Compound	Space group	Case	experimental value	Functional	Remark	Result
AgSnGaF6	P3	-0.75% biaxial strain in the (0001) plane	-	LDA	-	calculated energy band gap 3.56 eV
LaFeSe3	Pnma	spins alternating (110) planes	-	HSE06	-	calculated minimum direct energy gap 0.967 eV; largest atomic spin magnetic moment 3.760 μ_B
tetragonal Y₅CoAu₄	P4/mmm	-	-	PBEsol+DMFT	-	calculated energy band gap 0.00 eV
trigonal TiWS₂Se₂	P3̄m1	-	-	rVV10	-	E_f -0.89 eV/atom
beta-Fe₂PO₅	I4₁/amd	-	Fe2PO5 (Pnma): ordered moment = 4.22 μB (for Fe, the larger of two iron sites, at 12.1 K)	WC	not the ground state	electronic density of states near the Fermi level (within about 0.4 eV) 0.471 states/eV per atom; spin polarisation near the Fermi level -89.17 %; largest atomic spin magnetic moment 3.676 μ_B
rhombohedral Fe₂RhMn₃Ni₂	R3m	-	-	PET-OMat-S (machine-learned potential)	-	atomic volume 11.5 Å^3/atom
K2SrZn2Se3S	P1	-	-	r2SCAN	-	calculated energy band gap 2.11 eV
hexagonal SrAgAl	P6̄2m	with the lattice vectors of SrAgIn	-	HSE06	-	calculated energy band gap 0.00 eV
hexagonal Mn₅Co	P6̄2m	-	-	HSE06	-	electronic density of states near the Fermi level (within about 0.2 eV) 0.604 states/eV per atom
YAu5Al2	I4/mmm	-	-	LDA	doubtful: it includes the strain energy of another functional's geometry	E_f -0.54 eV/atom
SrNbF6	Fm-3m	-2.4% uniaxial strain along [110]	-	LDA	-	electronic density of states near the Fermi level (within about 0.2 eV) 1.639 states/eV per atom; E_strained − E_unstrained 0.609 meV/atom; uniaxial stress (+ tensile, − compressive) -0.414 GPa
Nb6FeBi2	P-62m	-4.5% biaxial strain in the (11-20) plane, other dimensions held	-	HSEsol+SOC	-	calculated energy band gap 0.00 eV
tetragonal ZrTaNi₂Si₄	P4mm	-	-	LDA	doubtful: it includes the strain energy of another functional's geometry	E_f -0.66 eV/atom
Mo2CrNbN4	P-3m1	-	-	PBEsol	-	lowest optical phonon frequency at Γ (imaginary shown as negative) 141.9 cm^-1
Cs2ZrBr5Cl	I4mm	-	-	PET-OMAD-S (machine-learned potential)	-	C44 7.31 GPa; polycrystalline Poisson's ratio ν (Hill average) 0.271; aggregate compressional wave velocity VP 2.093 km/s; polycrystalline transverse sound velocity 1.174 km/s; elastic Debye temperature θD 119.7 K
trigonal CdGeTeO₆	P312	-	-	SevenNet-l3i5 (machine-learned potential)	-	modulus of rigidity (Hill average) 46.58 GPa; E_Hill 122.5 GPa; C11 243.7 GPa; C12 117.0 GPa; C13 57.81 GPa; C33 124.4 GPa